With r²SCAN+rVV10, we obtain for tetragonal I8 In4 La1 Rb1 (space group I-4, no. 82) a shear modulus of 6 GPa. With r²SCAN, we obtain for tetragonal F3 Ga1 Mg1 (space group P4mm, no. 99) a magnetic moment per atom of 0.00 μB per atom. Calculations on cubic Cd2 O8 Pb3 (space group P4332, no. 212) with r²SCAN yield a compression modulus of 78 GPa. Calculations on orthorhombic SrCN2 (strontium cyanamide) (space group Pnnm, no. 58) with r²SCAN yield a clamped-ion dielectric permittivity ε(∞) of 3.04. With r²SCAN, we obtain for Ti6SiN4 (space group Cmcm) a magnetic moment per atom of 0.00 μB per atom. Calculations on orthorhombic Fe1 Ga2 N3 (space group Pmn21, no. 31) with HSE yield a calculated E_g (direct) of 2.84 eV. Calculations on triclinic ordered Sr0.5Ca0.5Ta1.5Nb0.5Si4O14 (space group P1, no. 1) with r²SCAN yield an average volume per atom of 14.2 A^3/atom. With Boltzmann equation in r²SCAN+rVV10, we obtain for tetragonal thallium indium ditelluride (space group I4/mcm, no. 140) (temperature: 300) an isotropically averaged lattice contribution to the thermal conductivity at 300 K (vdW-corrected r2SCAN) of 0.54 W/m-K, a κ_lat along the lowest-conductivity axis (T = 300 K, BTE, r²SCAN) of 0.31 W/m-K, a highest-to-lowest directional ratio of lattice thermal conductivity κ_l at 300 K obtained by solving the BTE with r2SCAN force constants of 3.25, a mean phonon Γ/ω at 300 K (r2SCAN BTE) of 5.87 % and a fractional contribution of intermode tunnelling to κ_ph at T = 300 K from the phonon Boltzmann equation in r2SCAN of 11.30 %. Measurements on TlInTe2 (I4/mcm) find a thermal conductivity of 0.5 W/(m K) (295 K). Calculations on orthorhombic Al1 O3 Tl1 (001) (space group Pnma, no. 62) with r²SCAN yield a surface formation energy of 1.27 J m-2. With r²SCAN, we obtain for tetragonal Bi1 Cs1 Sr1 (space group P4/nmm, no. 129) a D_calc of 4.70 g/cm³, an energy relative to the most stable decomposition products of -71 meV per atom and an energy of cohesion of 2.50 eV per atom. With r²SCAN+rVV10, from the Fermi surface, we obtain for MgHgSn (space group F-43m) an average plasma frequency ω_p of 4.63 eV. Calculations on the (011) surface of TaAsS (space group Immm) with r²SCAN+rVV10 yield a surface formation energy of 0.28 J m-2.